formula	space group	system	experiment	functional	remark	result
Ca2W3O8	Cm	-	-	r2SCAN+rVV10	-	volume 12.4 Å³/atom
K2PdC2	P-3m1, #164	-	-	an optimally tuned hybrid (PBE-based, with a spin-orbit correction)	-	theoretical excess of the least direct gap over the band gap, by the optimally tuned hybrid 0.03 eV
Mn6Sn2CN	P4/mmm	-	-	r2SCAN	-	share of the positive part of the expansion at 300 K that modes with a negative Grüneisen parameter cancel, by r2SCAN 0.00 %; mean linear thermal expansion at 300 K in the full quasi-harmonic approximation by r2SCAN 14.1 10⁻⁶/K; product of Young's modulus and the square of r2SCAN's mean linear expansion at 300 K 26.8 J/(m³ K²)
BeGeN2	Pna21, #33	-	-	G0W0@r2SCAN (with r2SCAN's spin-orbit coupling added)	-	theoretical least direct gap by G0W0 with spin-orbit coupling 5.53 eV; theoretical excess of the least direct gap over the band gap by G0W0 with spin-orbit coupling 0.00 eV
zinc-blende magnesia	-	-	MgO (Fm-3m): formation enthalpy = -601.7 kJ/mol (298 K, Kubaschewski thermochemical tables)	HSE06	-	energy of formation -2.67 eV/atom
Cs2ZrSe3	Cmcm, #63	-	-	HSE06	-	theoretical band gap 2.21 eV
Sb4Te2S	R-3m	(10-17) surface	-	r2SCAN+D4	perhaps lowered by a distortion	surface energy 0.41 J/m2
Ba(N3)Cl	P21/m, #11	-	-	r2SCANh	-	net moment 0.00 μB/atom
rock-salt lithium chloride(110) surface	-	-	-	r2SCAN	-	surface energy 0.30 J/m2
YGe3	Cmcm, #63	-	-	r2SCAN, for the best-conducting or the mean polarisation	-	energy of the lowest plasmon for the best-conducting or the mean polarisation 16.12 eV
Ag2MgSnTe4	I-42m, #121	-	-	r2SCAN	-	net moment 0.00 μB/atom
ZnHPO4·H2O(001) surface	P1, #1	-	-	r2SCAN+rVV10	-	surface energy 0.35 J/m2